With AM05, we obtain for niobium mononitride (space group Fm-3m, No. 225) a bulk elastic modulus of 334 GPa. In experiments on NbN (Fm-3m), the bulk modulus is 348 GPa.